Computed values

1. triclinic Na2ZnPbSn4 (#1): r²SCAN volume 29.1 Å3/atom
2. rhombohedral HfTa2N2 (#166): r²SCAN volume 12.9 Å3/atom
3. orthorhombic Na2S3 (disodium trisulfide) (#36): r2SCAN+rVV10 volume 20.8 Å3/atom
4. K4ZnSeS2 (P-1): HSE06 volume 31.9 Å3/atom
5. monoclinic Pb2Y3SbTe8 (#12): r2SCAN+rVV10 volume 35.5 Å3/atom
6. rhombohedral AgRhS2 (#166): HSE06 volume 19.3 Å3/atom
7. C22H3 (P-1): r2SCAN+rVV10 volume 8.2 Å3/atom
8. CdSn3GeTe3Se2 (P3m1): r2SCANh volume 30.3 Å3/atom
9. tetragonal PdPt4S5 (#84): r²SCAN volume 18.7 Å3/atom
10. K2NaTlZn6O8 (P1): r²SCAN volume 14.3 Å3/atom
11. orthorhombic Ti3Ge (#63): r²SCAN volume 16.0 Å3/atom
12. crednerite (CuMnO2): r2SCAN+U volume 11.6 Å3/atom [experiment: volume = 11.38 Å³/atom (diffraction)]
13. tetragonal Mg6Ga2N (#127), spin-unpolarized: r²SCAN volume 17.4 Å3/atom
14. CuWO4 (P21/c): r2SCAN+U volume 14.9 Å3/atom [experiment: CuWO4 (P-1): volume = 11.10 Å³/atom (diffraction)]
15. orthorhombic Cs2NaInAs2 (#72): r2SCAN+rVV10 volume 32.7 Å3/atom
16. LiCuS (F-43m): r²SCAN volume 14.1 Å3/atom